crystal, symmetry, case, measured, functional, remark, result
hafnium germanate, #65, -, HfGeO4 (I41/a): volume = 10.34 Å³/atom (diffraction), PW91, -, volume per atom 11.3 Å³/atom
AlGa2Sb3, #156, -, -, rSCAN, doubtful: it includes the strain energy of another functional's geometry, formation energy from the elements -0.26 eV atom⁻¹
NiAs-type chromium(II) telluride, #194, -, -, vdW-DF-C09, -, lowest zone-center optical phonon frequency (negative if imaginary) 118.3 cm^-1
InSbSe3, -, free-standing 2D crystal, -, rev-vdW-DF2, doubtful, IP 5.54 eV
Y2ScInN4, P2/m, -, -, GGA-PBE, -, conduction-band effective mass 0.28 mₑ
VTa3O10, #6, -, -, optB88-vdW, doubtful: it includes the strain energy of another functional's geometry, formation energy from the elements -2.99 eV atom⁻¹
rutile tin(IV) oxide, #136, -, "shear modulus = 101.8 GPa (single crystal, average of measured elastic constants), Young's modulus = 263 GPa (298 K)", AM05, -, Voigt–Reuss–Hill shear modulus 88.56 GPa; Hill-averaged Young's modulus 229.3 GPa
Ge5Si3, Pmm2, +0.75% uniaxial strain along [100], -, r2SCAN meta-GGA, -, volume per atom 21.8 Å³/atom